First-principles data

[GW (G0W0@PBE)] wurtzite BeO (P63mc), at 6 GPa: theoretical band gap = 10.70 eV; vs experimental value: BeO (wurtzite, P63mc) at ambient pressure: band gap 10.6 eV
[PBEsol] CoTe2 (Pnnm): theoretical band gap = 0.00 eV; vs experimental value: band gap 0 eV (a metal, no gap)
[PBE+D4] c-boron arsenide, +2% (001) biaxial strain: theoretical band gap = 0.82 eV; vs experimental value: unstrained BAs (zincblende, F-43m): band gap 1.82 eV
[HSE06@PBE] GaBP2 (P-4m2), +2% (001) biaxial strain: theoretical band gap = 1.32 eV
[HSE06@PBE] Ga2BAs3 (I-4m2): theoretical band gap = 1.23 eV
[HSE06] half-Heusler ScPdSb, external pressure of 1.5 GPa: theoretical band gap = 0.51 eV; vs experimental value: ScPdSb (F-43m) at ambient pressure: band gap 0.23 eV
[r²SCAN] Ti2CuAg (P4/mmm): theoretical band gap = 0.00 eV
[PBE0] BSb (F-43m): theoretical band gap = 1.99 eV
[PBE0@PBE] SrGaGeH (P3m1), +2% biaxial strain in the (0001) plane: theoretical band gap = 1.20 eV
[PBEsol] AlAg (R-3m), lattice parameters set to AlCu values: theoretical band gap = 0.00 eV
[PBEsol] Na2Au (I4/mcm): theoretical band gap = 0.00 eV
[B3LYP] NaCl-type strontium sulphide, +1.2% [111] uniaxial strain: theoretical band gap = 4.24 eV; vs experimental value: unstrained SrS (Fm-3m): band gap 4.1 eV (298 K)